SrCuN (strontium copper nitride) in C2/c by r2SCAN meta-GGA => volume 18.0 Å³ per atom; vs measured: SrCuN (Pnma): volume 17.92 Å³/atom (diffraction)
Na2CdMnBr6 in R3 by r2SCAN+U+rVV10 => volume 27.4 Å³ per atom
ScCrO<sub>4</sub> (scandium chromium oxide) in Fddd by r2SCAN+U => volume 11.6 Å³ per atom
intermetallic CoNi<sub>2</sub> in P2<sub>1</sub>/m by r2SCAN meta-GGA => volume 10.6 Å³ per atom